According to MACE-MPA-0 (machine-learned potential), Ni2Fe2N in P4/mmm has an elastic stiffness constant C44 of 80.07 GPa, a Poisson's ratio ν_H in the Hill approximation of 0.290, a speed of sound (longitudinal, polycrystalline) of 6.181 km s⁻¹, a shear sound speed (polycrystalline) of 3.361 km s⁻¹ and a θ_D from the mean sound velocity of 511.2 K. According to MACE-MPA-0+D3(BJ) (machine-learned potential), ZnSiO3 (zinc metasilicate) in R3m, no. 160 has an elastic stiffness constant C44 of 31.24 GPa and a Poisson's ratio ν_H in the Hill approximation of 0.283. At the SevenNet-l3i5 (machine-learned potential) level, SnGeC14 in P-4m2, no. 115 shows an elastic stiffness constant C44 of 231.7 GPa. At the PET-OMat-S (machine-learned potential) level, Ni4HgGe in P-6m2 shows an elastic stiffness constant C44 of 8.52 GPa, a Poisson's ratio ν_H in the Hill approximation of 0.439, a speed of sound (longitudinal, polycrystalline) of 4.156 km s⁻¹, a shear sound speed (polycrystalline) of 1.373 km s⁻¹ and a θ_D from the mean sound velocity of 197.3 K. At the PBE+D3(BJ) level, InSbSe2Te in R3m, no. 160 shows an elastic stiffness constant C44 of 9.42 GPa. According to PET-OMat-S (machine-learned potential), In6GaAlN8 in P3m1 has an elastic stiffness constant C44 of 57.84 GPa. At the PET-OMat-S (machine-learned potential) level, HgCuSTe in R3m shows an elastic stiffness constant C44 of 14.81 GPa. In the lab, Te (P3121) shows a C44 of 30.94 GPa (trigonal, single crystal, 298 K), a Poisson's ratio of 0.33 (hexagonal), a longitudinal speed of sound of 2610 m/s (hexagonal, 293 K), a transverse speed of sound of 1.41 km/s (polycrystal, 98% dense, ultrasonic pulse-echo) and a Debye temperature of 153 K (trigonal). At the PBEsol level, trigonal Te in P3121 (remark: doubtful) shows an elastic stiffness constant C44 of 46.79 GPa, a Poisson's ratio ν_H in the Hill approximation of 0.234, a speed of sound (longitudinal, polycrystalline) of 3.228 km s⁻¹, a shear sound speed (polycrystalline) of 1.903 km s⁻¹ and a θ_D from the mean sound velocity of 198.3 K.